formula	symmetry	method	result	experimental value
bismuth tetroxide	C2/c, monoclinic	HSEsol	computed smallest direct gap 2.63 eV; bandgap calculated with spin–orbit coupling (SOC) 2.55 eV; D$_{calc}$ 9.70 g/cc; energy relative to competing phases 7 meV per atom	optical gap 2.0 eV (monoclinic, powder, UV-Vis diffuse reflectance)
Cd12Zn3PdTe16	I-42m	r²SCAN+rVV10	ΔE$_{f}$ -0.45 eV atom⁻¹	-
alpha-SnSe	Pnma	r²SCAN+rVV10	hydrogenic acceptor ionization energy E$_{A}$ 6.5 meV; a$_{B}$* of a hydrogen-like acceptor 35.4 Å; shallow-donor binding energy in the hydrogenic effective-mass approximation 3.9 meV; orbit radius of a donor electron in the hydrogenic model 59.6 Å; ε$_{static}$ (point-charge screening) 30.4	-
Ba$_{2}$(CN$_{2}$)F$_{2}$	P$\bar{3}$m1, trigonal	HSE	computed smallest direct gap 4.80 eV; bandgap calculated with spin–orbit coupling (SOC) 4.68 eV; D$_{calc}$ 4.14 g/cc; energy relative to competing phases 3 meV per atom	-
Yb$_{2}$Zn$_{17}$	R$\bar{3}$m, rhombohedral	r²SCAN	ΔE$_{f}$ -0.24 eV atom⁻¹	-
Sr$_{3}$Si$_{2}$As$_{4}$	C2/c, monoclinic	HSE	volume per atom 27.1 Å³ per atom	volume 26.78 Å³/atom (diffraction)
Ruddlesden–Popper Sr$_{3}$Ti$_{2}$O$_{7}$	-	r²SCAN+U	net magnetic moment μ 0.00 μB per atom	-
tetracalcium trialuminate	I$\bar{4}$3m, cubic	r²SCAN+rVV10	volume per atom 14.7 Å³ per atom	volume 15.12 Å³/atom (diffraction)